Computed values

We ran DFT-r2SCAN on Cr substituting for Hg in Cu2HgSnTe4 (space group I-42m) (1 in 4) and found that its cell length a is 6.233 Å, its unit cell dimension c is 12.35 Å, its avg. dopant–NN distance (4 neighbors) is 2.726 Å and its relative change in volume per atom is -0.977 %.
When cobalt at the germanium position (Co_Ge) (site 1 of 2) in Pt2Ge (space group P31m) (1 in 9) is calculated with DFT-r2SCAN, the cell length a is 6.765 Å, the unit cell dimension c is 3.508 Å, the avg. dopant–NN distance (9 neighbors) is 2.604 Å and the relative change in volume per atom is -0.327 %.
We ran DFT-r2SCAN on Sn substituting for Si (9-fold site) in ScRuSi (space group P-62m) (1 in 9) and found that its cell length a is 6.955 Å, its unit cell dimension c is 3.371 Å, its avg. dopant–NN distance (9 neighbors) is 2.779 Å and its relative change in volume per atom is 2.196 %.
We ran DFT-r2SCAN on gallium at the boron position (Ga_B) in Sc2FeIr5B2 (space group P4/mbm) (1 in 8) and found that its cell length a is 9.343 Å, its unit cell dimension c is 3.109 Å, its avg. dopant–NN distance (6 neighbors) is 2.392 Å and its relative change in volume per atom is 2.158 %.
When chlorine at the selenium position (Cl_Se) (site 2 of 7) in ordered HfSe1.75Te0.25 (space group P3m1) (4.76% Cl) is calculated with r2SCAN+D3(BJ), the cell length a is 3.757 Å, the unit cell dimension c is 25.11 Å, the avg. dopant–NN distance (3 neighbors) is 2.678 Å and the relative change in volume per atom is -0.628 %.
We ran DFT-r2SCAN on ruthenium at the iron position (Ru_Fe) in FeCoPt2 (space group Cmmm) (1 in 8) and found that its cell length a is 5.420 Å, its lattice parameter b is 7.489 Å, its unit cell dimension c is 2.708 Å, its avg. dopant–NN distance (12 neighbors) is 2.695 Å and its relative change in volume per atom is 0.568 %.
When Pd7SnP2 (space group Fmmm) is calculated with DFT-r2SCAN, the cell length a is 5.619 Å, the lattice parameter b is 5.655 Å and the unit cell dimension c is 19.54 Å.
We ran DFT-HSE06 on molybdenum at the magnesium position (Mo_Mg) in MgO2 (space group Pa-3) (1 in 16) and found that its cell length a is 4.849 Å, its avg. dopant–NN distance (6 neighbors) is 2.033 Å and its relative change in volume per atom is 0.946 %.
When Hf3Pd4Si4 (space group Immm) is calculated with DFT-r2SCAN, the cell length a is 3.964 Å, the lattice parameter b is 6.755 Å and the unit cell dimension c is 13.03 Å.
We ran DFT-r2SCAN on germanium at the tin position (Ge_Sn) in SrMg2SnSi (space group I4mm) (1 in 5) and found that its cell length a is 4.608 Å, its unit cell dimension c is 11.69 Å, its avg. dopant–NN distance (5 neighbors) is 2.732 Å and its relative change in volume per atom is -1.854 %.
When K2AuP (space group Cmcm) is calculated with DFT-r2SCAN, the cell length a is 9.767 Å, the lattice parameter b is 7.408 Å and the unit cell dimension c is 6.203 Å. When it is measured, a = 9.787, b = 7.395, c = 6.168 Å (diffraction, on the paper's own axes).
When silver at the indium position (Ag_In) in hexagonal GdInO3 (1 in 6) is calculated with DFT-PBEsol, the cell length a is 6.355 Å, the unit cell dimension c is 12.17 Å, the avg. dopant–NN distance (5 neighbors) is 2.123 Å and the relative change in volume per atom is -0.359 %.
When lead at the silver position (Pb_Ag) in Pt2AuAg3 (space group P-3m1) (1 in 18) is calculated with DFT-r2SCAN, the cell length a is 5.687 Å, the unit cell dimension c is 7.134 Å, the avg. dopant–NN distance (12 neighbors) is 2.926 Å and the relative change in volume per atom is 1.512 %.
We ran DFT-r2SCAN on bismuth at the tellurium position (Bi_Te) in a sheet of Ag2TeI6 (1 in 4) and found that its cell length a is 7.458 Å, its out-of-plane distance between the outermost atoms is 3.574 Å, its avg. dopant–NN distance (6 neighbors) is 3.087 Å and its per-atom area change ΔA/A0 is -0.461 %.
When Pd substituting for Cu (6-fold site) in ScCu5 (space group P6/mmm) (3.33% Pd) is calculated with DFT-r2SCAN, the cell length a is 4.839 Å, the unit cell dimension c is 4.078 Å, the avg. dopant–NN distance (6 neighbors) is 2.528 Å and the relative change in volume per atom is 0.815 %.
We ran DFT-r2SCAN on cobalt at the platinum position (Co_Pt) in ZrPtIn (space group F-43m) (1 in 8) and found that its cell length a is 6.380 Å, its avg. dopant–NN distance (8 neighbors) is 2.640 Å and its relative change in volume per atom is -1.408 %.